First-principles data

compound; symmetry; case; functional; result; experimental value
WMoO6; -; free-standing 2D crystal, +1.5% uniaxial strain along a shortest lattice vector, other dimensions held; DFT (PBE); calculated band gap Eg 1.22 eV; -
cubic WSe3; Pm-3m; -; DFT (PBE); formation energy from the elements 0.20 eV atom⁻¹; -
monoclinic LaYRu4Sb4; C2/m; +0.75% uniaxial strain along [001]; DFT (PBE); calculated band gap Eg 0.00 eV; -
D023 HfAl3; I4/mmm; -; TPSS; mean density of states in a window of roughly ±0.2 eV centred on EF 0.282 states/eV per atom; -
trigonal NbSi3C4; P3m1; -; DFT (r2SCAN); formation energy from the elements -0.19 eV atom⁻¹; -
rhombohedral Y3Sc2Al2N7; R3m; -1% biaxial strain in the (0001) plane; DFT (PBE); out-of-plane strain normal to (0001) 0.433 %; -
hexagonal SnO2; P6222; -; rigid-ion Morse (force field); volume 24.0 Å³ per atom; SnO2 (P42/mnm): volume 11.92 Å³/atom (diffraction)
tetragonal BaAl2TiO6; I-42m; -; SevenNet-l3i5 (machine-learned potential); formation energy from the elements -2.69 eV atom⁻¹; -
tetragonal CrTeO6; P4mm; -; PET-OMat-S (machine-learned potential); volume 13.4 Å³ per atom; -
monoclinic TaNbAsP; Pc; -1.6% biaxial strain in the (010) plane; MACE-MPA-0 (machine-learned potential); volume 16.1 Å³ per atom; -
rhombohedral TaSnSi8C10; R3m; -; DFT (PBEsol); calculated band gap Eg 0.00 eV; -
trigonal Mg4SnSiO8; P3m1; -; DFT (PBE); electron band mass 0.43 m_0; -
Zn2SSe; R3m; at 3 GPa; DFT (PBEsol); directionally averaged hole effective mass (harmonic mean) 0.285 m_0; -
orthorhombic Ti8CN3; C222; -; DFT (PBEsol); volume 12.5 Å³ per atom; -
rhombohedral Cd3MgSe4; R-3m; -; DFT (r2SCAN); formation energy from the elements -0.85 eV atom⁻¹; -
orthorhombic TbMnBC; Pnma; -; DFT (PBE); "lattice parameter a 5.291 angstrom; b-axis length 3.658 angstrom; c-axis length 10.05 angstrom"; -
orthorhombic Pb3CdTe4; Imma; -; PET-OMat-S (machine-learned potential); "highest phonon frequency at q = 0 for the cell used in the calculation 115.2 cm⁻¹; ΔE relative to the P4/mmm configuration -5.608 meV atom⁻¹"; -
orthorhombic Ta2Nb3C2N3; Amm2; -; SevenNet-0 (machine-learned potential); "Hill shear modulus 125.5 GPa; Hill-averaged Young's modulus 328.4 GPa; νH 0.309; longitudinal sound speed in the polycrystalline material 6.621 km s⁻¹; shear sound speed (polycrystalline) 3.483 km s⁻¹; Debye temperature (elastic) 516.0 K"; -
trigonal KAgBr2; P-3m1; -; DFT (PBEsol); calculated lowest direct bandgap 2.224 eV; -
antiperovskite Li3OBr; Pm-3m; -; DFT (PBEsol); volume 12.2 Å³ per atom; volume 13.35 Å³/atom (diffraction)
rhombohedral Pb2CGe; R3m; -; DFT (r2SCAN); formation energy from the elements 0.40 eV atom⁻¹; -
trigonal Nb2CN; P3m1; -; DFT (PBE); "lattice parameter a 3.294 angstrom; c-axis length 5.828 angstrom; density ρ 6.424 g cm⁻³; mean nearest-neighbour (NN) spacing 2.031 angstrom; d_min(N–first shell) 2.031 angstrom; longest N–neighbour distance in the first coordination sphere 2.101 angstrom"; -
trigonal NaLiMg2Pd2H6; P-3m1; -; hybrid DFT (HSE06); calculated band gap Eg 0.00 eV; -
rocksalt GaN; -; +1.6% uniaxial strain along [111], other dimensions held; DFT (r2SCAN); electron band mass 0.24 m_0; unstrained GaN (wurtzite, P63mc): electron mass 0.2 m_e (300 K)
rhombohedral InAlAsSb; R3m; -; DFT (PBE); volume 29.8 Å³ per atom; -
trigonal GaAl2As3; P3m1; -; revTPSS; calculated band gap Eg 1.30 eV; -
orthorhombic Sb3Al3P5As; Pmm2; -; DFT (PBE); "density ρ 3.746 g cm⁻³; mean nearest-neighbour (NN) spacing 2.460 angstrom; lattice parameter a 3.953 angstrom; b-axis length 11.95 angstrom; c-axis length 6.345 angstrom; ⟨d⟩ from the Sb site to its 4 NNs 2.734 angstrom"; -
tetragonal YAlN2; P4/mmm; -; LDA (VWN); directionally averaged hole effective mass (harmonic mean) 0.230 m_0; -
orthorhombic Zn3O2S; Imm2; -; DFT (PBE); calculated lowest direct bandgap 0.481 eV; -
Se; Pm-3m; +3.6% biaxial strain in the (001) plane, other dimensions held; r²SCAN+D3(BJ); "mean density of states in a window of roughly ±0.2 eV centred on EF 0.510 states/eV per atom; average in-plane stress (σxx + σyy)/2 (tensile > 0) 5.593 GPa"; -
HfSeTe; -; free-standing 2D crystal; DFT (PBE); "lattice parameter a 3.868 angstrom; mean nearest-neighbour (NN) spacing 2.755 angstrom; separation of the outermost nuclei along the surface normal 3.341 angstrom; d_min(Se–first shell) 2.680 angstrom; longest Se–neighbour distance in the first coordination sphere 2.680 angstrom"; -
trigonal WMoS3Se; P3m1; -; PBE+D3(BJ); formation energy from the elements -0.88 eV atom⁻¹; -